DFT results

With HSEsol, we obtain for a nanosheet of ordered InSe₀.₅S₀.₅ (biaxial strain ε∥ = -1.2%) (remark: doubtful) an ionization potential of 6.9 eV.

With LAK, we obtain for a nanosheet of indium monosulfide (R3m, no. 160) (number of layers: 2) an ionization potential of 6.5 eV.

In experiments on GaTe (C2/m), the ionisation energy is 4.95 eV. Calculations on a nanosheet of monoclinic gallium telluride (C2/m, no. 12) (number of layers: 3) with PBE+D3(BJ) yield an ionization potential of 4.8 eV.

Calculations on a (101)-cut slab of zinc thiogallate (≈9-Å-thick layer with the outermost S substituted by O, indices in the ordered crystal's lattice basis) with DFT-PBEsol yield an ionization potential of 6.5 eV.

Calculations on a (110) film of AlAs (about 14 Å thick, with Sb for the outermost As) with HSE06@PBE yield an ionization potential of 5.1 eV.

With DFT (LDA), we obtain for a nanosheet of ordered Sn₀.₅Ge₀.₅S₀.₂₅Se₀.₇₅ (Pm, no. 6) (number of layers: 2) (remark: doubtful) an ionization potential of 5.0 eV.

Calculations on the LiCrSSe(11-20) surface (R3m, no. 160) (7.2 Å thick) with DFT-r2SCAN yield an ionization potential of 5.1 eV.

With revTPSS, we obtain for the InGaAlAs₃(11-20) surface (P3m1, no. 156) (4.1 Å thick) an ionization potential of 5.4 eV.

With DFT-r2SCAN, we obtain for the CsCNS(100) surface (Pnma, no. 62) (8.2 Å thick) an ionization potential of 5.7 eV.

Calculations on the ordered Cd₀.₅Hg₀.₅S₀.₅Se₀.₅(11-20) surface (R3m, no. 160) (4.3 Å thick) with DFT-HSE06 yield an ionization potential of 6.2 eV.

Measurements on SnO (P4/nmm) find an ionisation energy of 4.65 eV (film, p-type, measured in air, photoelectron spectroscopy in air). With PBE+D3(BJ), we obtain for a nanosheet of alpha-tin monoxide (number of layers: 2) an ionization potential of 4.5 eV.

Calculations on the (010) surface of MgCd2C3N6 (C2/m) (10.3 Å film) with DFT-r2SCAN yield an ionization potential of 5.1 eV.

Calculations on the magnesium telluride(10-10) surface (P6₃mc, no. 186) (12.0 Å thick) with PBE0@PBE yield an ionization potential of 6.5 eV.

Calculations on the cadmium antimonide(010) surface (Pbca, no. 61) (8.3 Å thick) with DFT-HSE06 yield an ionization potential of 4.8 eV.

With DFT-PBEsol, we obtain for the chalcopyrite MgSnAs₂(110) surface (I-42d, no. 122) (10.8 Å thick) an ionization potential of 5.2 eV.

As measured, the (110) surface of GaP (F-43m) has an ionisation energy of 6.01 eV ((110) face). With DFT-r2SCAN, we obtain for the zinc-blende gallium phosphide(110) surface (5.8 Å thick) an ionization potential of 5.6 eV.

With DFT-PBEsol, we obtain for the Ga₃NO₃(0001) surface (P6₃/m, no. 176) (7.8 Å thick) an ionization potential of 5.4 eV.

Calculations on the CdSiN₂(11-20) surface (R3m, no. 160) (7.8 Å thick) with DFT-PBE yield an ionization potential of 5.1 eV.

With HSEsol, we obtain for the (010) surface of orthorhombic Sr2Si (Pnma) (10.3 Å film) an ionization potential of 2.8 eV.

Measurements on SiO2 (amorphous) find an ionisation energy of 9.4 eV. Calculations on the α-cristobalite silica(001) surface (5.3 Å thick) with DFT-PBEsol yield an ionization potential of 7.6 eV.

With DFT-HSE06, we obtain for a nanosheet of ZrSnS₄ (P2/m, no. 10) (number of layers: 2) an ionization potential of 7.2 eV.

Calculations on the (010) surface of α-HGaO2 (Pnma) (7.4 Å film) with HSE06@PBE yield an ionization potential of 8.0 eV.

In the lab, Sb2Se3 (orthorhombic, Pbnm setting, Pnma) shows an ionisation energy of 5.13 eV ((100) face, XPS valence band edge and secondary electron cut-off). With DFT-HSE06, we obtain for a sheet of rhombohedral Sb2Se3 (R-3m) (2 layers) (remark: doubtful: the step to a band edge, which was taken from another method's bands, may not hold here) an ionization potential of 5.3 eV.

Calculations on the 4H-germanium(0001) surface (6.7-Å-thick slab passivated with hydrogen) with rev-vdW-DF2 yield an ionization potential of 4.8 eV.

Calculations on the (001) surface of karrooite (magnesium dititanate) (Cmcm, no. 63) (10.0 Å thick) with DFT-PBE yield an ionization potential of 6.1 eV.

Calculations on the ordered Cd₀.₅Zn₀.₅S₀.₅Se₀.₅(11-20) surface (P3m1, no. 156) (4.0 Å thick) with DFT (LDA) yield an ionization potential of 6.2 eV.

With HSE06@PBE, we obtain for a sheet of Sn7ZnO8 (Cm) (1 layer) (remark: doubtful) an ionization potential of 6.0 eV.

Experimentally, AlN (P63mc) has an ionisation energy of 9.5 eV (air-exposed epitaxial film, unchanged after sputter and anneal, synchrotron ARUPS). Calculations on the wurtzite aluminum nitride(10-10) surface (P6₃mc, no. 186) (10.8 Å thick) with DFT-r2SCAN yield an ionization potential of 5.8 eV.

With DFT-r2SCAN, we obtain for the (100) surface of SrBiO2I (Cmcm) (11.7 Å film) an ionization potential of 6.2 eV.

Calculations on the yttrium orthoaluminate(11-20) surface (R-3c, no. 167) (5.3 Å thick) with DFT-r2SCAN yield an ionization potential of 6.6 eV.

Calculations on a nanosheet of MnBi₂Se₂Te₂ (R-3m, no. 166) (number of layers: 2) with PBE+D3(BJ) yield an ionization potential of 4.6 eV.

With DFT-HSE06, we obtain for the (010) surface of KCdCl3 (Pnma) (8.1 Å film) an ionization potential of 8.1 eV.